Simulation summary

## scheelite gadolinium lithium fluoride, structure relaxed with r2SCAN+rVV10
HSE06 results
remark: on the structure from r²SCAN+rVV10, of the electrons alone, at long wavelengths
refr. index: 1.50
birefringence: 0.0347

## Bi2O2Se in I4/mmm
HSE06 results
remark: of the electrons alone, at long wavelengths
refr. index: 3.22
birefringence: 0.385

## rock-salt CaSe in Fm-3m
r2SCAN results
remark: of the electrons alone, at long wavelengths
refr. index: 2.25
birefringence: 0.000
expt.: refractive index 2.292 (at 555 nm)

## calcium pyrotantalate in C2
RPBE results
remark: of the electrons alone, at long wavelengths
refr. index: 2.14
birefringence: 0.0202

## tetragonal AGS
PBE0 results
remark: of the electrons alone, at long wavelengths
refr. index: 2.37
birefringence: 0.0503
expt.: refractive index 2.32 (chalcopyrite), size of the birefringence 0.054 (ne < no)

## Nb4Ba5O15 in P-3m1
HSE06+D3 results
remark: of the electrons alone, at long wavelengths
refr. index: 2.10
birefringence: 0.117

## KClO4 in Pnma
RPBE results
remark: of the electrons alone, at long wavelengths
refr. index: 1.42
birefringence: 0.00508
expt.: refractive index 1.4724 (at 589 nm, tabulated value at the sodium D line)

## YInO3 in P63cm
BLYP results
remark: of the electrons alone, at long wavelengths
refr. index: 2.10
birefringence: 0.0613

## Ti3Nd2BaO10 in P2_1/m
PBE0 results
remark: it relaxed far from the starting structure; of the electrons alone, at long wavelengths
refr. index: 2.11
birefringence: 0.0563

## silver dimolybdate in P-1
r2SCAN+D3 results
remark: of the electrons alone, at long wavelengths
refr. index: 2.37
birefringence: 0.254

## Li2SO4·H2O in P21
BLYP results
remark: of the electrons alone, at long wavelengths
refr. index: 1.48
birefringence: 0.0295
expt.: refractive index 1.4615 (monoclinic, at 589 nm, least principal value), size of the birefringence 0.024 (single crystal, at 1064 nm)

## ZnSnSb2 in I-42d, on the r2SCAN+rVV10 structure
r2SCAN+rVV10 with independent particles and G0W0's gap results
remark: at long wavelengths
refr. index: 4.03
birefringence: 0.0513